Calculated properties

At the HSE level, a slab model of the (010) surface of HCdOF (around 11 Å in thickness, indices relative to the ordered structure's axes, outermost F exchanged for Cl) shows a computed lowest direct bandgap of 3.458 eV.
At the HSE03 level, a freestanding sheet of ZrSnPtS₆ (Cm, no. 8) (2 ML) shows a computed lowest direct bandgap of 2.132 eV and a direction-averaged hole mass m_h (harmonic mean) of 0.476 m_e.
According to HSE, the Ga₂PBi(110) surface (I4̄2d, no. 122) (4.2 Å slab) has a computed lowest direct bandgap of 2.121 eV.
At the HSE level, the ordered Mg₀.₅Hg₀.₅O(001) surface (C2/c, no. 15) (8.0 Å slab) shows a computed lowest direct bandgap of 3.929 eV.
At the HISS level, Hf₂Zr₂SnS₁₀ (C2/m, no. 12) shows a computed lowest direct bandgap of 2.372 eV and a direction-averaged hole mass m_h (harmonic mean) of 0.821 m_e.
At the HSE level, the KYTe₂(101̄0) surface (R3̄m, no. 166) (5.1 Å slab) shows a computed lowest direct bandgap of 1.430 eV.
As measured, bulk SrO (NaCl type, Fm-3m) has a smallest direct gap of 5.79 eV (single crystal, 2 K, direct gap at X point). According to r2SCAN+SOC, the (10-11) surface of SrO (P63/mmc) (11.9 Å film) has a computed lowest direct bandgap of 2.300 eV.
Experimentally, AlN (F-43m) has a smallest direct gap of 5.93 eV (film, spectroscopic ellipsometry). At the HLE17 level, the AlN(110) surface (P4₂/mnm, no. 136) (5.6 Å slab) shows a computed lowest direct bandgap of 2.732 eV.